MoP (P-6m2), +1% biaxial strain in the (0001) plane
functional: HSE
volume: 14.3 Å³ per atom
experiment: unstrained MoP (P-6m2): volume = 14.35 Å³/atom (diffraction)

Sc$_2$MnAuC (P4/mmm, No. 123), at 2 gigapascals
functional: GGA-PBEsol
remark: not the ground state
net magnetic moment: 0.00 μB per atom

AlN (Fm-3m)
functional: PET-OMAD-S+D3(BJ) (machine-learned potential)
mean lattice thermal conductivity at 300 K: 78.19 W/(m K)
mean lattice thermal conductivity at 300 K with a single isotope of each element: 78.27 W/(m K)
experiment: AlN (phase not stated): thermal conductivity = 185 W/(m K) (ceramic, sintered with 5% YF3, yttrium aluminate second phase)

Ge$_5$Se$_4$Te (I4/mmm, No. 139)
functional: PET-MAD-S 1.6 (machine-learned potential)
formation energy: -0.10 eV per atom

Al$_4$As$_3$Sb (Pmm2, No. 25), +1% (001) biaxial strain
functional: r²SCAN
calculated band gap: 1.19 eV

Ga$_2$Al$_3$P$_3$As$_2$ (Imm2, No. 44)
functional: GGA-PBEsol
static dielectric constant: 11.9

CaZnAl (C2/m)
functional: GGA-PBEsol
lowest optical phonon at the zone centre (negative if imaginary): 103.0 cm⁻¹
electron-phonon coupling constant λ: 0.374
electrons' mean free path at 300 K: 7.734 nm

InGeSbSe$_4$ (R3m, No. 160)
functional: r²SCAN+rVV10
volume: 25.4 Å³ per atom

AgCd$_2$InO$_4$ (I$\bar{4}$2m, No. 121), with the lattice vectors of AgZn$_2$InO$_4$
functional: HISS
calculated smallest direct gap: 1.373 eV

HgAl$_2$SeTe$_3$ (P1, No. 1)
functional: HSE
remark: without LO-TO splitting
highest zone-center phonon frequency: 352 cm⁻¹

Ga2BiSbS8 (Cmmm)
functional: r²SCAN
volume: 22.5 Å³ per atom

Ag2InGaTe4 (I-42m)
functional: r²SCAN
lattice constant a: 6.290 Å
lattice constant c: 13.08 Å
density: 5.847 g/cm³
mean distance to the nearest neighbour: 2.709 Å

Au2TiF6 (P-31m)
functional: r²SCAN
calculated band gap: 0.94 eV

thortveitite-type In$_2$Ge$_2$O$_7$ (C2/m, No. 12)
functional: r²SCAN
volume: 13.0 Å³ per atom
experiment: volume = 12.54 Å³/atom (diffraction)

In$_3$Al$_2$PSb$_4$ (R3m, No. 160), +1% (0001) biaxial strain
functional: GGA-PBEsol
lowest optical phonon at the zone centre (negative if imaginary): 26.95 cm⁻¹

CsKRb$_2$Mg$_4$Sb$_4$ (I4mm, No. 107)
functional: r²SCAN
formation energy: -0.74 eV per atom